Cu2ClI (P4mm) by r2SCAN+D4 → calculated minimum vertical band gap 1.426 eV
Cd4Zn2S3Se3 (P3m1), +1.5% biaxial strain in the (0001) plane by GGA-PBE → lattice strain perpendicular to the (0001) planes -1.094 %
Cs3Sr (Pm-3m) by GGA-PBEsol → bulk elastic modulus 3 GPa
Pb2ZrTiO6 (P4/mmm), started as P4/mmm by MACE-MPA-0 (machine-learned potential) → elastic tensor component C44 70.61 GPa, Poisson's ratio from the Hill-averaged bulk and shear moduli 0.295, longitudinal sound velocity vl (polycrystalline) 5.872 km s⁻¹, transverse acoustic velocity vT in polycrystalline form 3.167 km s⁻¹, elastic-constant Debye temperature TD 439.9 K
GaS (R-3m) by r2SCANh → calculated Eg 2.40 eV; vs expt.: GaS (3-layer polytype, R-3m): band gap 2.55 eV (film, room-temperature photoluminescence)
51R-SiC by Vashishta (force field) → volume 10.3 Å3/atom; vs expt.: volume 10.34 Å³/atom (51-layer polytype, diffraction)
ScCu2GaO4 (P-3m1) by DFT-LDA → static dielectric constant κ 11.5
FeCoNi2B4 (Pmm2), +4.5% shear strain between [100] and [010] by GGA-PBE → D(E) averaged from about 0.2 eV below to about 0.2 eV above EF 0.456 states/eV per atom, spin polarization around the Fermi energy 2.53 %, maximum local spin moment 1.217 Bohr magnetons, elastic strain energy 7.619 meV per atom, stress in shear 6.792 GPa
GaAl2AsSb2 (P3m1) by PET-OMAD-S (machine-learned potential) → softest optical mode frequency at q = 0 (negative if unstable) 41.88 cm^-1
Se (P3121) by HSE06 hybrid DFT → calculated Eg 1.06 eV; vs expt.: band gap 1.74 eV (hexagonal, 300 K, direct)
Na2TaNbAs4 (C2/m) by GGA-PBE → calculated Eg 0.00 eV
Fe2SeTe (P-6m2) by GGA-PBE (remark: doubtful) → volume 17.9 Å3/atom
Hf2SSe3 (P3m1) by DFT-LDA → calculated Eg 0.23 eV; vs expt.: Hf2SSe3 (alloy, P-3m1): band gap 1.35 eV (300 K, optical absorption edge)
CoCuSbAs (P3m1) by PET-OMat-S (machine-learned potential) → heat of formation -0.07 eV atom⁻¹
Cd2HgZnS4 (P3m1), +1.6% biaxial strain in the (0001) plane by GGA-PBE → mh* (harmonic average over directions) 0.265 m₀, elastic strain energy 3.302 meV per atom, mean in-plane stress σ∥ (positive = tensile) 1.423 GPa
Mo9PtRuCu (P4mm) by GGA-PBE → D(E) averaged from about 0.4 eV below to about 0.4 eV above EF 0.861 states/eV per atom
Ni3Sn2Sb2 (C2/m), +1% biaxial strain in the (100) plane by GGA-PBE → D(E) averaged from about 0.2 eV below to about 0.2 eV above EF 0.429 states/eV per atom
ZrSe2, 2D slab by GGA-PBEsol → IP 6.31 eV
Ti4TeSe3 (P-6m2) by GGA-PBE (remark: without LO-TO splitting) → highest-frequency Γ mode without LO–TO splitting 255 cm^-1
InGa4ScN6 (Cm) by GFN1-xTB (tight binding) (remark: without LO-TO splitting) → highest-frequency Γ mode without LO–TO splitting 563 cm^-1
β-Ti3Au (Pm-3n) by EAM (force field) (remark: without LO-TO splitting) → highest-frequency Γ mode without LO–TO splitting 371 cm^-1
BaCd2P2 (P-3m1), +0.8% biaxial strain in the (0001) plane by GGA-PBEsol → mh* (harmonic average over directions) 0.134 m₀
BaSrTa2O6 (Amm2), on the lattice of BaSrRu2O6 by HSE06 hybrid DFT → calculated Eg 0.00 eV
SnBr2 (Pnma) by rev-vdW-DF2 → longest Br–X distance (X = first-shell neighbor) 2.917 Å